Calculated properties

PBEsol predicts that WInAlO₆ (P312) (remark: without LO-TO splitting) has a highest phonon wavenumber at q = 0 (without LO–TO splitting) of 831 cm^-1.
PET-OMat-S (machine-learned potential) gives Hg2Cd3S4Se (R3m) (+1% biaxial strain in the (0001) plane) (remark: without LO-TO splitting) a highest phonon wavenumber at q = 0 (without LO–TO splitting) of 270 cm^-1.
BEEF-vdW gives NiS (R3̄m) (remark: without LO-TO splitting) a highest phonon wavenumber at q = 0 (without LO–TO splitting) of 321 cm^-1. In the lab, NiS (R3m) shows a highest zone-centre phonon of 370 cm⁻¹ (Raman).
PBEsol gives HgCd₂Mg₂Te₅ (R3m) (-3.6% biaxial strain in the (0001) plane, other dimensions held) (remark: without LO-TO splitting) a highest phonon wavenumber at q = 0 (without LO–TO splitting) of 297 cm^-1.
r2SCAN predicts that VW₃ (P4/mmm) (remark: without LO-TO splitting) has a highest phonon wavenumber at q = 0 (without LO–TO splitting) of 297 cm^-1.
r2SCAN gives Sn₈AuAg (C222) (-2% biaxial strain in the (100) plane) (remark: without LO-TO splitting) a highest phonon wavenumber at q = 0 (without LO–TO splitting) of 141 cm^-1.
PBEsol predicts that CdSiN₂ (I4̄2d) (remark: without LO-TO splitting) has a highest phonon wavenumber at q = 0 (without LO–TO splitting) of 896 cm^-1.
PBEsol predicts that Fr2WOCl5 (I4mm) (at 2 GPa) (remark: without LO-TO splitting) has a highest phonon wavenumber at q = 0 (without LO–TO splitting) of 943 cm^-1.
PBEsol gives AuSbO₄ (I4̄) (remark: without LO-TO splitting) a highest phonon wavenumber at q = 0 (without LO–TO splitting) of 715 cm^-1.
PET-OMAD-S (machine-learned potential) gives Al₃Rh (C2/c) (remark: without LO-TO splitting) a highest phonon wavenumber at q = 0 (without LO–TO splitting) of 409 cm^-1.
r2SCAN predicts that Cu3AsSe3S (R3m) (at 1 GPa) (remark: without LO-TO splitting) has a highest phonon wavenumber at q = 0 (without LO–TO splitting) of 303 cm^-1.
rVV10 predicts that MoW₃S₅Se₃ (P3m1) (-0.8% uniaxial strain along [11-20]) (remark: without LO-TO splitting) has a highest phonon wavenumber at q = 0 (without LO–TO splitting) of 438 cm^-1.
HISS gives InB₃P₃As (P3m1) (remark: without LO-TO splitting) a highest phonon wavenumber at q = 0 (without LO–TO splitting) of 849 cm^-1.
PET-MAD-S 1.6+D3(BJ) (machine-learned potential) gives TiSi₂C₃ (P6₃mc) (remark: without LO-TO splitting) a highest phonon wavenumber at q = 0 (without LO–TO splitting) of 875 cm^-1.
SevenNet-0 (machine-learned potential) predicts that Mg2CdHgTe4 (I-4) (remark: without LO-TO splitting) has a highest phonon wavenumber at q = 0 (without LO–TO splitting) of 240 cm^-1.
MACE-MPA-0 (machine-learned potential) gives Ag₂CaSiSTe₃ (Cm) (remark: without LO-TO splitting) a highest phonon wavenumber at q = 0 (without LO–TO splitting) of 427 cm^-1.
PET-OMAD-S (machine-learned potential) predicts that GaAsO₄ (C222₁) (remark: without LO-TO splitting) has a highest phonon wavenumber at q = 0 (without LO–TO splitting) of 913 cm^-1.
r2SCAN+D4 predicts that Al₃BN₄ (P4̄3m) (+1% biaxial strain in the (110) plane, other dimensions held) (remark: without LO-TO splitting) has a highest phonon wavenumber at q = 0 (without LO–TO splitting) of 778 cm^-1.
rVV10 gives Mg2H2O3 (P-3m1) (-3% uniaxial strain along [11-20], other dimensions held) (remark: without LO-TO splitting) a highest phonon wavenumber at q = 0 (without LO–TO splitting) of 3749 cm^-1.
r2SCAN gives Pt₂MgBaO₆ (Amm2) (remark: without LO-TO splitting) a highest phonon wavenumber at q = 0 (without LO–TO splitting) of 716 cm^-1.
PET-MAD-S 1.6 (machine-learned potential) predicts that InBaN (P4/nmm) (remark: without LO-TO splitting) has a highest phonon wavenumber at q = 0 (without LO–TO splitting) of 576 cm^-1.
PBEsol gives Sc2Ru2Al (Immm) (remark: without LO-TO splitting) a highest phonon wavenumber at q = 0 (without LO–TO splitting) of 373 cm^-1.
PBEsol gives Cs4BeBi2 (R-3m) (remark: without LO-TO splitting) a highest phonon wavenumber at q = 0 (without LO–TO splitting) of 649 cm^-1.
HSE12 gives Al₂Cu₂ScCa (P3̄m1) (remark: without LO-TO splitting) a highest phonon wavenumber at q = 0 (without LO–TO splitting) of 320 cm^-1.
r2SCAN predicts that Li2CdGeSe2Te2 (Fmm2) (+2% biaxial strain in the (010) plane, other dimensions held) (remark: without LO-TO splitting) has a highest phonon wavenumber at q = 0 (without LO–TO splitting) of 330 cm^-1.
PBEsol gives AgLa₂LiO₂Se₂ (P4̄m2) (remark: without LO-TO splitting) a highest phonon wavenumber at q = 0 (without LO–TO splitting) of 444 cm^-1.
r2SCAN gives BeMgCsBr₅ (P1) (remark: without LO-TO splitting) a highest phonon wavenumber at q = 0 (without LO–TO splitting) of 550 cm^-1.
AM05 predicts that Bi₂O₂Se (I4/mmm) (remark: without LO-TO splitting) has a highest phonon wavenumber at q = 0 (without LO–TO splitting) of 441 cm^-1.
r2SCAN gives ordered Mg₀.₄Zn₀.₆O (Cm) (on the lattice of Cd2Zn3O5) (remark: without LO-TO splitting) a highest phonon wavenumber at q = 0 (without LO–TO splitting) of 515 cm^-1.
r2SCAN gives Ba₂Br₅ (Ibam) (-1.5% biaxial strain in the (001) plane) (remark: without LO-TO splitting) a highest phonon wavenumber at q = 0 (without LO–TO splitting) of 148 cm^-1.
r2SCAN gives In₂AuPd (P4/mmm) (at 15 GPa) (remark: without LO-TO splitting) a highest phonon wavenumber at q = 0 (without LO–TO splitting) of 184 cm^-1.
PET-MAD-S 1.6 (machine-learned potential) gives CdScCsF₆ (P312) (remark: without LO-TO splitting) a highest phonon wavenumber at q = 0 (without LO–TO splitting) of 482 cm^-1.